GW (G₀W₀@PBE) run on VFeSb (F-43m) finished: computed lowest direct bandgap = 0.608 eV
PET-OMAD-S (machine-learned potential) run on GaSb (remark: without LO-TO splitting) finished: ω_max(Γ) = 214 1/cm; vs measured: highest zone-centre phonon 226 cm⁻¹ (by Raman scattering, on a bulk sample)
HSE06@PBE run on wurtzite AlAs (P63mc) finished: computed bandgap energy = 2.4 eV; vs measured: AlAs (phase not stated): band gap 2.2 eV (at 0 or 4 K)
DFT (PBEsol) run on TaAl2 (I4/mmm) (remark: without LO-TO splitting) finished: ω_max(Γ) = 303 1/cm
DFT (PBE) run on CaF2-type PtGa2 finished: elastic stiffness constant C44 = 26.88 GPa, Poisson's ratio (Hill) = 0.407, polycrystalline longitudinal sound velocity = 3.672 km/s, transverse sound velocity v_t of the polycrystalline aggregate = 1.453 km/s, Debye temperature (elastic) = 186.8 K
DFT (PBE) run on Ti2Cd (I4/mmm) finished: density of electronic states g(E) within roughly 0.2 eV on either side of the Fermi level = 0.660 states/eV per atom
DFT (PBEsol) run on body-centered tetragonal In, at a pressure of 1 GPa finished: ρ = 7.607 g/cc, ΔV/V_0 = -1.969 %; vs measured: In (distorted ccp, I4/mmm) at ambient pressure: density 7.31 g/cm³
PET-OMAD-S (machine-learned potential) run on NaZnAs (P4/nmm) finished: cell volume per atom = 20 Å³/atom
DFT (PBEsol) run on hcp Rb finished: density of electronic states g(E) within roughly 0.2 eV on either side of the Fermi level = 0.887 states/eV per atom, modulus of rigidity (Hill average) = 0.70 GPa, isotropic Young's modulus in the Voigt–Reuss–Hill (VRH) scheme = 1.95 GPa, ΔE vs. BCC = 3.50 meV/atom, Poisson's ratio (Hill) = 0.389, polycrystalline longitudinal sound velocity = 1.534 km/s; vs measured: Rb (Im-3m): longitudinal speed of sound 1.43 km/s (298 K); Rb (bcc, Im-3m): shear modulus 0.91 GPa, Young's modulus 2.35 GPa, Poisson's ratio 0.3 (298 K)
r2SCAN+D3(BJ) run on Hf3CN2 (P-3m1) finished: enthalpy of formation = -1.7 eV per atom
PET-OMAD-S (machine-learned potential) run on kotulskite (PdTe) (P63/mmc) finished: bulk modulus B = 109 GPa
DFT (PBEsol) run on delafossite CuGaO2 (R-3m), at 15 GPa finished: lattice parameter along the a axis = 2.871 Å, c-axis lattice parameter = 16.97 Å, ρ = 6.795 g/cc, average nearest-neighbor distance ⟨d_NN⟩ = 1.844 Å, shortest center-to-vertex distance in the O coordination polyhedron = 1.810 Å, first-shell O bond distance (max.) = 1.946 Å; vs measured: CuGaO2 (R-3m) at ambient pressure: density 6.034 g/cm³ (X-ray); CuGaO2 (delafossite, R-3m) at ambient pressure: a = 2.98 Å